Simulation summary

Q: What does DFT-PBE give for Os2TaGa in Fm-3m?
A: The bulk modulus is 270 GPa.

Task: estimate the DFT-r2SCAN result for GdIrSn in P-62m.
Answer: net magnetic moment 2.4 μB/atom

Task: estimate the PBEsol+DMFT at 600 K with a fixed double counting, paramagnetic result for Re3MnRu in C2/m (double counting: fixed, kelvin: 600).
Answer: paramagnet's gap by DMFT 0.0 eV, lasting local moment by DMFT 2.4 μB and instantaneous local moment by DMFT 2.96 μB

Task: estimate the DFT-r2SCAN result for Hg3S2I2 in R-3m.
Answer: net magnetic moment 0.0 μB/atom

In experiments on NaSbO3 (brizziite, R-3), the density is 4.82 g/cm³ (specific gravity).
Q: What does DFT-r2SCAN give for NaSbO3 in R-3c?
A: The density is 5.60 g/cm³, the energy above competing phases is 61 meV/atom and the cohesive energy is 4.16 eV/atom.

Q: What does DFT-PBE give for CaCO3 (calcium carbonate) in P21/m?
A: The net magnetic moment is 0.0 μB/atom.

Q: What does DFT-r2SCAN give for LiCaYF6 in P-3?
A: The calculated band gap is 9.0 eV.

When WSe2 (P63/mmc) is measured, the smallest direct gap is 1.69 eV (as the energy of the A exciton, extrapolated to 0 K, by reflectance contrast spectroscopy, on a flake 20 nm thick).
Q: What does DFT-HSE06 give for WSe2 (tungsten diselenide) in P-6m2?
A: The calculated least direct gap is 2.00 eV.